Computed values

Compound; Symmetry; System; expt.; Functional; Remark; Result
rhombohedral Ta3TiAu3O11; R-3c; -; -; hybrid DFT (HSE06); -; calculated energy gap 1.8 eV
cubic UNiBa2O6; Fm-3m; -; -; r2SCAN+U; the magnetic order is undecided; "largest atomic magnetic moment 1.69 μB; saturation magnetisation μ_0M_s 0.16 T; min(E_non-FM) − EFM 0.0 meV per magnetic atom"
AlSb; F-43m; -; band gap = 1.6 eV (zincblende, 0 K); HSEsol; -; calculated energy gap 1.7 eV
Sc3SiTe2; P-3m1; (01-12) surface; -; DFT (r2SCAN); -; surface energy 0.6 J m-2
monoclinic AlGaS3(0 1 0) surface; Cm; -; -; r2SCAN+rVV10; -; ionisation energy 6.6 eV
orthorhombic In2Ca2O5; Pnma; -; -; r2SCAN, at 300 K with vibrations; -; V(300 K) from r2SCAN with phonon contributions 14.36 A^3/atom
Fe3Pt7; C2/m; -; -; DFT (r2SCAN); -; bulk elastic modulus 234 GPa
orthorhombic ReCa2C2(0 1 0) surface; Pnma; -; -; DFT (PBEsol); -; WF 3.3 eV
rhombohedral AgPdMgNaSb2; R3m; -; -; r2SCAN+rVV10; -; "spectral width of the transparent region above the lowest plasmon frequency 0.31 eV; energy width of the hyperbolic regime 0.00 eV; chroma C* 55; L* 58; color coordinate a* 53; b* (yellowness/blueness) 14"
Hf4Ta5C6; Cm; -; -; DFT (PBEsol); -; average volume per atom 13 A^3/atom
HfNb4Mo; Pmma; (103) surface; -; DFT (r2SCAN); -; WF 3.7 eV
NbMoSi2N5; P3m1; -; -; DFT (r2SCAN); -; magnetic moment per atom 0.0 Bohr magnetons per atom
Zn4Sb2IBr; I-42m; -; -; a learned potential, on a structure that the potential relaxed and DFT didn't; -; "V_MLIP (MLIP-relaxed geometry, not DFT-relaxed) 28.97 A^3/atom; formation energy from a machine-learning potential on its own relaxed structure without DFT relaxation -0.340 eV atom⁻¹; energy relative to competing phases from a machine-learning potential, on a geometry optimized with the potential but not with DFT 55 meV atom⁻¹"
orthorhombic BeNiP; Pnma; -; -; DFT (r2SCAN); -; "theoretical density 4.92 g/cm3; cohesion energy 4.24 eV atom⁻¹; electronic density of states at the Fermi level N(EF) 0.406 per eV per atom"
tetragonal CsRuC3N3(0 0 1) surface; P4bm; -; -; r2SCAN+rVV10; -; surface energy 0.6 J m-2
Tl2PbBi2; I4mm; (110) surface; -; r2SCAN+rVV10; perhaps lowered by a distortion; surface energy 0.4 J m-2
orthorhombic Be2GeSiN4; Pmc2_1; -; -; hybrid DFT (HSE06); -; average volume per atom 9 A^3/atom
rhombohedral BiFeO3; R3c; -; bulk modulus = 100 GPa (powder, synchrotron XRD in a diamond anvil cell at room temperature); r2SCAN+U; -; bulk elastic modulus 112 GPa
triclinic Mo5Cu4O17; P-1; -; -; DFT (r2SCAN); -; static relative permittivity 17
rhombohedral Sn2HgAs2; R-3m; -; -; r2SCAN+rVV10; -; ΔEf 0.0 eV atom⁻¹
hexagonal CaOHBr; P6_3mc; -; -; r2SCAN+rVV10; -; average volume per atom 17 A^3/atom
tetragonal LaTeCl; P4/nmm; -; -; an optimally tuned hybrid (PBE-based, with a spin-orbit correction); -; calculated Eg^dir − Eg (optimally tuned hybrid) 0.00 eV
monoclinic AgAsS2; Cc; -; -; DFT (r2SCAN); -; clamped-ion permittivity ε∞ computed with the r2SCAN functional 10.32
orthorhombic MoTaB2; Amm2; -; -; DFT (r2SCAN); -; ΔEf -0.7 eV atom⁻¹
monoclinic V2O5; C2; -; V2O5 (Pmmn): highest zone-centre phonon = 992 cm⁻¹ (Raman spectroscopy); r2SCAN+rVV10; without LO-TO splitting; maximum zone-center phonon frequency (no LO-TO splitting) 1047 cm^-1
orthorhombic Mo4Ta2C3N3; Imm2; -; -; DFT (r2SCAN); -; "elastic shear modulus 264 GPa; Young's modulus (Y) 638 GPa"
gamma-MoC; P-6m2; -; -; r2SCAN, for the best-conducting or the mean polarisation; above a zero of ε1 at 0.84 eV that is too damped to count; energy ħω_pl of the lowest plasma resonance (highest-conductivity or mean polarisation) 14.92 eV
rhombohedral BiLi2SbSeS3; R3m; -; -; r2SCAN+rVV10; -; magnetic moment per atom 0.0 Bohr magnetons per atom
orthorhombic BiBa2Sb2; Immm; -; -; r2SCAN+rVV10; -; bulk elastic modulus 40 GPa
ZrNi2Be3; P6/mmm; (11-21) surface; -; r2SCAN+rVV10; -; WF 4.3 eV
rhombohedral Sn4Zn4K7Cs3Te17; R3m; -; -; hybrid DFT (HSE06); -; calculated lowest direct bandgap 1.38 eV
Zn2SiO4-III; -; -; -; DFT (r2SCAN); -; bulk elastic modulus 87 GPa